First-principles data

crystal	space group	method	isotropic shear modulus [GPa]	isotropic Young's modulus [GPa]	isotropic Poisson's ratio	elastic constant C11 [GPa]	elastic constant C12 [GPa]	elastic constant C13 [GPa]	expt.
wurtzite ZnS	P6_3mc	r2SCAN+rVV10	34.8	91.3	0.312	130	62.0	47.6	shear modulus = 33.3 GPa (single crystal), Young's modulus = 87.3 GPa (single crystal), Poisson's ratio = 0.31 (single crystal), C11 = 131.2 GPa, C12 = 66.3 GPa, C13 = 50.9 GPa